With GGA-PBE, we obtain for Y₆ScGaN₈ (C2/m) a hole mass (harmonic mean over directions) of 0.414 m_e. With r²SCAN, we obtain for YCr₃Co₄O₁₂ (Im-3) a net magnetic moment of 0.5 μB per atom. With revPBE, we obtain for BeAl (P-6m2) a formation energy of 0.3 eV per atom. With SCAN, we obtain for BaPbHf2O6 (P4/mmm) (remark: doubtful) a hole mass (harmonic mean over directions) of 1.570 m_e. With revPBE, we obtain for Pt (Fm-3m) a bulk modulus of 232 GPa. Experiment gives it a bulk modulus of 280 GPa (isothermal). With LDA, we obtain for CdZn₂O₃ (I-4m2) ((001) plane strained biaxially by +1.5%) an energy relative to the unstrained cell of 1.358 meV/atom and a mean in-plane stress, positive in tension of 1.148 GPa. With GW (G₀W₀@PBE), we obtain for rock-salt NaI a calculated band gap of 5.6 eV. When it is measured, the band gap is 5.9 eV (rock salt, mostly low-temperature values). Calculations on CaIn₂Si₂ (P4mm) (+1.5% [001] uniaxial strain) with GGA-PBEsol (remark: doubtful) yield a density of states within about 0.2 eV of the Fermi level of 0.164 states/eV per atom. Calculations on CuAu-ordered Ga2PAs (P-4m2) (-1% biaxial strain in the (001) plane) with SevenNet-0 (machine-learned potential) (remark: without LO-TO splitting) yield a highest zone-center phonon frequency of 320 cm⁻¹. With GGA-PBEsol, we obtain for elpasolite Cs₂LiYCl₆ (Fm-3m) ([110] axis strained by +2%, remaining dimensions unchanged) a lowest optical phonon at the zone centre (negative if imaginary) of 34.81 cm⁻¹, a mean electronic relative permittivity of 3.026 and a long-wavelength refractive index (mean over directions) of 1.740. When unstrained Cs2LiYCl6 (Fm-3m) is measured, the refractive index is 1.81 (at 305 nm). Calculations on InGaAsSb (Pmm2) with PET-OMat-S (machine-learned potential) yield a volume of 30 Å³ per atom. Calculations on HfZrTi₂Si₄ (Pm) ((010) plane strained biaxially by +2.25%) with GGA-PBEsol yield a volume of 16 Å³ per atom. With SCAN, we obtain for Al3NPAs (Imm2) a mean electron effective mass of 0.20 electron masses. Calculations on cubic SrTiO₃ ([110] axis strained by +1.6%, remaining dimensions unchanged) with GGA-PBEsol yield an energy relative to the unstrained cell of 3.022 meV/atom and a uniaxial stress, positive in tension of 5.234 GPa. Calculations on CaPd2 (Fd-3m) (on the lattice of CaNi2) with GGA-PBEsol yield a density of states within about 0.2 eV of the Fermi level of 0.548 states/eV per atom. With LDA, we obtain for body-centered tetragonal ZnO a volume of 12 Å³ per atom. In experiments on ZnO (P63mc), the volume is 11.90 Å³/atom (298 K, diffraction).